Calculated properties

We ran DFT (PBEsol) on Ti4AlN3 (space group P63/mmc) (+1% biaxial strain in the (0001) plane) and found that its average volume per atom is 11.2 Å^3/atom. In experiments on unstrained Ti4AlN3 (P63/mmc), the volume is 11.33 Å³/atom (diffraction).